Calculated properties

## Cd3ZnSTe3 (space group R3m), under biaxial strain of -1.5% in the (11-20) plane
PET-OMat-S+D3(BJ) (machine-learned potential) results
remark: without LO-TO splitting
highest optical phonon frequency at Γ: 274 cm⁻¹

## RhCo3Al4 (space group P4/mmm)
GGA-PBEsol results
lowest optical-branch frequency at the BZ center (negative for an imaginary mode): 117.3 cm⁻¹

## Ge2Sn3S4Se6 (space group P3m1)
PBEsol0 results
calculated minimum vertical band gap: 1.540 eV

## SrBi2ZrO6 (space group R3), 6 GPa
GGA-PBEsol results
calculated band gap: 3.0 eV

## InGaS3 (space group Cmc2_1), uniaxial strain ε = -2% along [100]
r2SCAN+D3(BJ) results
lowest optical-branch frequency at the BZ center (negative for an imaginary mode): 42.13 cm⁻¹

## Ba2MgS2Br2 (space group I4/mmm)
GGA-PBEsol results
remark: without LO-TO splitting
highest optical phonon frequency at Γ: 380 cm⁻¹

## SnSTe (space group C2/m), under biaxial strain of -1.6% in the (100) plane
r2SCAN+rVV10 results
a-axis lattice constant: 13.54 Å
unit-cell edge length b: 3.806 Å
c: 6.608 Å
density: 5.448 g/cm3
⟨dNN⟩: 2.696 Å
minimum first-shell coordination distance d_min of Sn: 2.601 Å

## Ga3AlP3Sb (space group Amm2)
GGA-PBEsol results
remark: without LO-TO splitting
highest optical phonon frequency at Γ: 392 cm⁻¹

## Hg2SeS (space group C2/m)
r²SCAN results
density: 8.513 g/cm3
⟨dNN⟩: 2.500 Å
a-axis lattice constant: 14.07 Å
unit-cell edge length b: 3.991 Å
c: 7.539 Å
conventional unit-cell parameter β: 109.2 °

## SrMg2InAl (space group I4mm)
optB88-vdW results
remark: doubtful: it includes the strain energy of another functional's geometry
formation energy from the elements: -0.3 eV per atom

## BaAlBO3F2 (space group P6_3/m)
PET-MAD-S 1.6+D3(BJ) (machine-learned potential) results
κl,avg (300 K): 3.596 W/mK
lattice thermal conductivity perpendicular to the c axis at 300 K: 3.809 W/mK
κL,c(300 K): 3.169 W/mK
mean phonon thermal conductivity κph at 300 K, excluding phonon-isotope scattering: 3.638 W/mK

## LaRu2In2B (space group P4/mmm)
BEEF-vdW results
cell volume per atom: 19 A^3/atom

## Bi2S2BrCl (space group Pmm2)
SevenNet-l3i5+D3(BJ) (machine-learned potential) results
remark: doubtful: it relaxed to a cell whose proportions differ from the given one's by over 8%
max. Γ phonon freq. (computed cell): 274.9 cm⁻¹

## HgTe (space group F-43m), under biaxial strain of +2.4% in the (001) plane
r²SCAN results
strain energy: 4.292 meV per atom
direction-averaged in-plane stress σip (positive for tension): 0.814 GPa

## ZrTi2Se6 (space group P-3m1), uniaxial strain ε = -1.2% along [1-100]
rVV10 results
lowest optical-branch frequency at the BZ center (negative for an imaginary mode): 23.58 cm⁻¹

## Ba3SrSn2S8 (space group C2)
BEEF-vdW results
E_mix (ref. Sr2SnS4 and Ba2SnS4, both Ama2): -0.989 meV per atom

## NiAs-type PtSn (space group P6_3/mmc)
GGA-PBEsol results
formation energy from the elements: -0.6 eV per atom
experimental value: formation enthalpy -117.2 kJ/mol, or -0.6071 eV/atom (298 K, direct calorimetry)

## ZrCuGe (space group P-62m)
GGA-PBEsol results
C33: 226.2 GPa
C44: 113.2 GPa
VRH Poisson's ratio: 0.274
longitudinal acoustic velocity (polycrystalline average): 5.586 km/s
transverse sound velocity vt of the polycrystalline aggregate: 3.119 km/s
Debye temperature from elastic constants: 411.6 K

## Cu3Au-type Pt3In, under uniaxial strain of +3.6% in the [001] direction, other dimensions fixed
DFT-LDA results
N(E) within ~0.2 eV of EF: 0.780 states/eV per atom
average electron speed at the Fermi level: 3.821 10⁵ m/s
strain energy: 18.93 meV per atom
uniaxial stress σ (positive in tension): 10.09 GPa

## Sr2TaNO3 (space group Cmcm)
r²SCAN results
remark: doubtful
hole effective mass (harmonic mean over directions): 0.497 m_e

## zinc-blende BeS, uniaxial strain ε = -2% along [110]
r²SCAN results
density: 2.387 g/cm3
⟨dNN⟩: 2.093 Å
minimum first-shell coordination distance d_min of Be: 2.093 Å
d_max from Be to its first coordination shell: 2.110 Å
average transverse strain: 0.394 %
experimental value: unstrained BeS (ZnS type, F-43m): density 2.36 g/cm³

## Ta2MoSi6 (space group C222)
SCAN results
calculated band gap: 0.0 eV

## V5Ni (space group Cmmm), 6 GPa
HSE results
N(E) within ~0.2 eV of EF: 0.774 states/eV per atom

## Sc2GeTe (space group P6_3/mmc)
r2SCAN+SOC results
formation energy from the elements: -1.2 eV per atom